crystal; space group; case; expt.; method; remark; result
monoclinic barium bismuth oxide; C2/m, no. 12; pressure: 3 GPa; BaBiO3 (C2/m) at ambient pressure: volume 16.51 Å³/atom (diffraction); PET-OMat-S (machine-learned potential); -; volume 17 Å^3/atom
CaGePdSi2; I4mm, no. 107; -; -; SevenNet-0 (machine-learned potential); -; "Voigt–Reuss–Hill shear modulus 7.91 GPa; Hill-averaged Young's modulus 22.91 GPa; C11 83.45 GPa; C12 58.51 GPa; C13 74.15 GPa; C33 121.1 GPa"
sodium hexachloropalladate; R-3, no. 148; -; -; HSE06+D3(BJ); -; volume 22 Å^3/atom
F6NO2P; C2/m, no. 12; (001) plane strained biaxially by +1%; -; r²SCAN+D3(BJ); -; "largest F–ligand distance in the first coordination shell 1.623 Å; out-of-plane strain ε⊥ for the (001) orientation -0.647 %"
Br2ClCs3; P-3m1, no. 164; -; -; r²SCAN-L; -; computed minimum direct band gap 4.734 eV
CInOY; R-3m, no. 166; -; -; B1WC; -; computed bandgap 1.3 eV
Mg3Al2P4; C2/c; at 6 GPa; -; DFT-HSE06; -; "computed minimum direct band gap 2.033 eV; optical transition energy (median) 5.476 eV"
silver tetrathioarsenate; I-42m, no. 121; -; -; PET-OMAD-S (machine-learned potential); -; lowest zone-centre optic mode frequency (negative when imaginary) 23.39 1/cm
C3N6ScY; Cm, no. 8; -; -; DFT-r2SCAN; -; "absorption edge at α = 10 μm⁻¹ 3.454 eV; reflectance at 589 nm 17.12 %; RI at 589 nm 2.412; extinction coefficient κ (λ = 589 nm) 0.000; RI at 193 nm 1.970; extinction coefficient κ (λ = 193 nm) 1.006"
ZnAc2O4; I4/mmm; -; -; r²SCANh; -; computed bandgap 2.1 eV
ordered Ta0.5Nb0.5N; Cm, no. 8; pressure: 12 GPa; -; DFT-r2SCAN; -; "lattice constant a 13.18 Å; length of lattice vector b 3.100 Å; c 5.349 Å; density 10.04 g/cm³; average nearest-neighbor distance ⟨dNN⟩ 1.949 Å; minimum first-shell coordination distance d_min of N 1.940 Å"
FeHfInRh; P-42m, no. 111; -; -; MACE-MPA-0 (machine-learned potential); -; "Voigt–Reuss–Hill shear modulus 61.77 GPa; Hill-averaged Young's modulus 162.2 GPa; highest Γ-point phonon frequency of the simulation cell 203.4 1/cm; relative energy E_rel (reference: F-43m ordering) 4.834 meV per atom; isotropic Poisson ratio (VRH) 0.313; polycrystalline longitudinal elastic wave velocity vl 4.434 km/s"
AlGaIn2Se6; R3m, no. 160; uniaxially strained by -0.75% along [11-20]; -; r²SCAN+D3(BJ); -; conduction-band effective mass 0.16 m0
Ni7V; Fm-3m, no. 225; -; -; OFR2; doubtful: it includes the strain energy of another functional's geometry; enthalpy of formation -0.1 eV/atom
HfMn2O8Te; Cmmm, no. 65; treated as non-magnetic; -; DFT-r2SCAN; -; computed bandgap 0.0 eV
CdS2Sn; P-3m1, no. 164; -; -; PET-OMat-S (machine-learned potential); -; "Voigt–Reuss–Hill shear modulus 20.90 GPa; Hill-averaged Young's modulus 56.29 GPa; C11 88.58 GPa; C12 42.31 GPa; C13 42.81 GPa; C33 124.5 GPa"
BaTe3Ti; P3m1, no. 156; -; -; optB88-vdW; -; volume 35 Å^3/atom
rhombohedral lanthanum aluminum oxide; R-3c, no. 167; -; a = 3.792 Å (pseudocubic, 298 K, pseudocubic cell), density 6.532 g/cm³ (perovskite, from unit-cell volume); DFT-HSE06; -; "lattice constant a 5.358 Å; c 13.06 Å; density 6.560 g/cm³; average nearest-neighbor distance ⟨dNN⟩ 2.019 Å"
lanthanum hafnium oxide; P2_1, no. 4; -; La2Hf2O7 (Fd-3m): band gap 5.6 eV (film, photoconductivity); DFT-HSE06; -; computed bandgap 5.9 eV
C13H12N2O2; P-1, no. 2; -; -; HSE06+D3; doubtful: a label or description may not fit the structure that was computed; largest C–ligand distance in the first coordination shell 1.515 Å
CaCuOSe; P4/nmm, no. 129; same cell size and shape as CaCuOTe; -; PBEsol+DMFT; -; "maximum PM-phase persistent d-shell moment 0.005 μ_B; maximum instantaneous local moment of a d shell 0.153 μ_B; quasiparticle mass enhancement 1/Z 1.000"
Ti2ZnN; R-3m; +0.8% uniaxial strain along [1-100]; -; DFT-PBEsol; -; volume 13 Å^3/atom
Li2SnZn; F-43m, no. 216; -; -; DFT-PBEsol; -; "electronic DOS in a window of about ±0.2 eV centered on the Fermi energy 0.094 states/eV per atom; Voigt–Reuss–Hill shear modulus 28.50 GPa; Hill-averaged Young's modulus 71.31 GPa; C11 65.00 GPa; C12 39.08 GPa; C44 47.95 GPa"
Co4Ga; I4/m; -; -; MACE-MPA-0 (machine-learned potential); -; volume 11 Å^3/atom
Rh5InAl4; P4/mmm; -; -; PET-OMAD-S (machine-learned potential); without LO-TO splitting; highest optical phonon frequency at Γ 380 1/cm
B2CrGaO6; R-3, no. 148; ↑↑ spin arrangement; -; DFT-r2SCAN; -; volume 9 Å^3/atom
ordered GeSe0.5S1.5; Pmc2_1, no. 26; -; -; DFT-r2SCAN; doubtful; RI at 589 nm 3.941
CaAl2SiO6; Cc; -; -; HSEsol; -; computed bandgap 6.5 eV
Al2C3Zr2; C2/m, no. 12; -; -; MACE-MPA-0 (machine-learned potential); -; "Voigt–Reuss–Hill shear modulus 108.4 GPa; Hill-averaged Young's modulus 269.6 GPa; isotropic Poisson ratio (VRH) 0.244; polycrystalline longitudinal elastic wave velocity vl 8.055 km/s; shear sound speed (polycrystalline) 4.688 km/s; elastic-constant Debye temperature TD 656.7 K"
SSe6Sn4Te; P3m1, no. 156; uniaxially strained by +4.5% along [11-20]; -; DFT-r2SCAN; -; electronic DOS in a window of about ±0.4 eV centered on the Fermi energy 0.123 states/eV per atom
Se6TlU2; Immm, no. 71; (001) plane strained biaxially by +2.4%; -; DFT (LDA); -; "electronic DOS in a window of about ±0.2 eV centered on the Fermi energy 1.778 states/eV per atom; spin polarization near the Fermi level 92.70 %; largest local magnetic moment (spin contribution) 1.692 μ_B"
BaYO6I; P312; -; -; LC-ωPBE; -; computed bandgap 9.5 eV